Calculated properties

strontium calcium zinc phosphide SrCaZnP2 (#36), -1% (001) biaxial strain by DFT (PBEsol) => theoretical band gap 0.7 eV
MnCu4Hg5 (P4/mmm), +2.4% biaxial strain in the (001) plane by MS2 => theoretical band gap 0.0 eV
Cd3S2Te (#8), +1.5% (001) biaxial strain by evGW@r2SCAN => theoretical smallest direct gap 1.602 eV
intermetallic SrPtSn2 (#63) by r2SCAN meta-GGA => density 8.204 g/cm³, mean distance to the nearest neighbour 2.876 Å, lattice constant a 4.694 Å, lattice constant b 19.40 Å, lattice constant c 4.623 Å, mean distance from the Pt site to its 5 nearest neighbours 2.693 Å [experiment: a = 4.626, b = 19.328, c = 4.58 Å (single crystal, X-ray diffraction, on the paper's own axes)]
Zn3Al2S5Se (R3), +2% biaxial strain in the (0001) plane by HSE06 hybrid DFT => strain normal to the (0001) plane -1.051 %
Mg2Ge5ZnO8 (#99), at p = 1 GPa by r2SCAN+rVV10 => change in volume -2.558 %
intermetallic Ta2AuAl (#139) by r2SCAN meta-GGA => density of states within about 0.2 eV of the Fermi level 0.500 states/eV per atom, mean Fermi velocity 5.171 10⁵ m/s, shear modulus (Hill average) 52.84 GPa, Young's modulus (Hill average) 145.1 GPa, elastic constant C11 221.4 GPa, elastic constant C12 212.9 GPa
ordered LaRhSi0.5Ge0.5N (#74), at p = 5 GPa by r2SCAN meta-GGA => density of states within about 0.4 eV of the Fermi level 0.337 states/eV per atom